Simulation summary

1. cubic Zn₃CdTe₄ (P-43m): LDA (remark: doubtful) static dielectric constant 11.6
2. tetragonal HfZrO₄ (P-4m2): PBEsol static dielectric constant 56.3; vs expt.: Hf0.5Zr0.5O2 (orthorhombic Pca2_1 (ferroelectric), Pca21): static permittivity 32 (film, 10 nm, 300 K, capacitance-electric field measurement)